{"formula": "Cu3PY", "sg": "P4mm", "xc": "mBEEF", "electronic DOS in a window of about ±0.2 eV centered on the Fermi energy [states/eV per atom]": 0.321}
{"formula": "NO2", "sg": "P-1", "experimental value": "NO2 (Im-3): highest zone-centre phonon = 1724 cm⁻¹ (Raman)", "xc": "r²SCAN+D3(BJ)", "remark": "without LO-TO splitting", "highest phonon wavenumber at q = 0 (without LO–TO splitting) [cm-1]": 1764}
{"formula": "Ca3S7SeZn5", "sg": "P3m1", "xc": "r2SCAN", "mean atomic volume [Å³/atom]": 23.8}
{"formula": "Hf4PdPt", "sg": "P4/mmm", "xc": "r2SCAN", "remark": "without LO-TO splitting", "highest phonon wavenumber at q = 0 (without LO–TO splitting) [cm-1]": 176}
{"formula": "Au2CaIn", "sg": "Fm-3m", "xc": "PBEsol", "electronic DOS in a window of about ±0.2 eV centered on the Fermi energy [states/eV per atom]": 0.378, "avg. Fermi velocity vF [10⁵ m/s]": 9.876, "direction-averaged Drude plasma frequency [eV]": 6.928, "orientation-averaged ρλ product [10⁻¹⁶ Ω m²]": 10.65}
{"formula": "AgLaN", "sg": "P4/nmm", "xc": "optPBE-vdW", "remark": "without LO-TO splitting", "highest phonon wavenumber at q = 0 (without LO–TO splitting) [cm-1]": 407}
{"formula": "antiperovskite Sc3AlC", "sg": "Pm-3m", "xc": "PET-OMAD-S (machine-learned potential)", "mean atomic volume [Å³/atom]": 17.8}
{"formula": "MgHgZnSe3", "sg": "Cm", "xc": "r2SCAN", "ΔHf [eV per atom]": -0.84}
{"formula": "orthorhombic CsPbBr3", "sg": "Pnma", "case": "+2.4% uniaxial strain along [100], other dimensions held", "xc": "r²SCANh+SOC", "calculated band gap Eg [eV]": 3.32}
{"formula": "O6Ru2Sr", "sg": "P-31m", "xc": "optB88-vdW", "remark": "doubtful: the differences between the cells may be largely numerical noise or rounding", "frequency of the lowest Γ-point optical mode (negative values denote imaginary frequencies) [cm-1]": 94.28}
{"formula": "ordered Mg0.5Zn0.5O", "sg": "P63mc", "case": "external pressure of 6 GPa", "xc": "r2SCAN", "mean atomic volume [Å³/atom]": 11.4}
{"formula": "HfLi2", "sg": "P6/mmm", "xc": "PBEsol", "remark": "without LO-TO splitting", "highest phonon wavenumber at q = 0 (without LO–TO splitting) [cm-1]": 388}
{"formula": "LaLi2ScTe4", "sg": "P2/m", "case": "in the Li2LaYTe4 lattice", "xc": "PBEsol", "remark": "without LO-TO splitting", "highest phonon wavenumber at q = 0 (without LO–TO splitting) [cm-1]": 237}
{"formula": "Ga2SeTe2", "sg": "Imm2", "xc": "r2SCAN", "remark": "doubtful", "electron band mass [m_e]": 0.16}
{"formula": "HfS6Zr2", "sg": "P-31m", "xc": "HSE06+D3", "mean atomic volume [Å³/atom]": 23.0}
{"formula": "Ba2BN2Cl", "sg": "R-3m", "xc": "LDA", "mean atomic volume [Å³/atom]": 22.9}
{"formula": "CdNaS4SnTl", "sg": "I-4", "xc": "revPBE0+SOC", "mean atomic volume [Å³/atom]": 28.5}
{"formula": "MnFe7", "sg": "Fm-3m", "xc": "TPSS", "calculated band gap Eg [eV]": 0.00}
{"formula": "GaMo2Ta", "sg": "P4/mmm", "xc": "MS-PBEl", "calculated band gap Eg [eV]": 0.00}
{"formula": "IRb", "sg": "P63/mmc", "experimental value": "IRb (Fm-3m): optical gap = 5.7 eV (lowest absorption peak)", "xc": "HSE06", "calculated band gap Eg [eV]": 4.73}
{"formula": "α-PbO", "sg": "P4/nmm", "case": "+1.5% uniaxial strain along [001]", "experimental value": "unstrained PbO (P4/nmm): volume = 19.83 Å³/atom (295 K, diffraction)", "xc": "LDA", "mean atomic volume [Å³/atom]": 19.1}
{"formula": "Hg4SeSPo2", "sg": "I-4", "xc": "PBEsol", "frequency of the lowest Γ-point optical mode (negative values denote imaginary frequencies) [cm-1]": 12.68}
{"formula": "ordered SrZr0.5Ti0.5O3", "sg": "C2/m", "xc": "rigid-ion Morse (force field)", "remark": "without LO-TO splitting", "highest phonon wavenumber at q = 0 (without LO–TO splitting) [cm-1]": 914}
{"formula": "ordered YSc0.5In0.5N2", "sg": "Cmmm", "case": "(001) plane strained biaxially by -1.2%", "xc": "TM", "strain energy per atom [meV/atom]": 5.008, "mean biaxial stress (tension positive) [GPa]": -4.673}
{"formula": "Ti4AsPS4", "sg": "P2/m", "xc": "LDA", "mean atomic volume [Å³/atom]": 16.8}
{"formula": "D022 TaPd3", "sg": "I4/mmm", "case": "+1.2% uniaxial strain along [100]", "experimental value": "unstrained TaPd3 (I4/mmm): volume = 15.01 Å³/atom (diffraction)", "xc": "PET-MAD-S 1.6 (machine-learned potential)", "mean atomic volume [Å³/atom]": 15.2}
{"formula": "geikielite (MgO3Ti)", "sg": "R-3", "case": "uniaxial strain ∥ [1-100]: -3.6%", "experimental value": "unstrained MgO3Ti (R-3): density = 3.85 g/cm³; unstrained MgO3Ti (ilmenite-type rhombohedral, R-3): a = 5.055, c = 13.894 Å (powder XRD)", "xc": "r2SCAN", "unit-cell edge length a [Å]": 4.935, "c [Å]": 13.99, "density ρ [g/cc]": 3.960, "avg. NN distance rNN [Å]": 1.886, "shortest O–neighbor distance in the first coordination shell [Å]": 1.845, "longest O–neighbour distance in the first coordination sphere [Å]": 2.166}
{"formula": "In6NP4As", "sg": "R3", "case": "+1% biaxial strain in the (0001) plane", "xc": "GFN1-xTB (tight binding)", "strain energy per atom [meV/atom]": 1.776, "mean biaxial stress (tension positive) [GPa]": 1.130}
{"formula": "S3Se3Sn2V", "sg": "P3m1", "case": "external pressure of 1 GPa", "xc": "rVV10", "frequency of the lowest Γ-point optical mode (negative values denote imaginary frequencies) [cm-1]": -95.28}
{"formula": "PdAl", "sg": "P213", "case": "+2% biaxial strain in the (001) plane", "xc": "PBEsol", "frequency of the lowest Γ-point optical mode (negative values denote imaginary frequencies) [cm-1]": 118.9}
{"formula": "Re3S3Se2Te", "sg": "P3m1", "xc": "rVV10", "mean atomic volume [Å³/atom]": 20.6}
{"formula": "L12 Fe3Pt", "case": "(111) plane strained biaxially by +1.5%", "xc": "HSE06", "calculated band gap Eg [eV]": 0.00}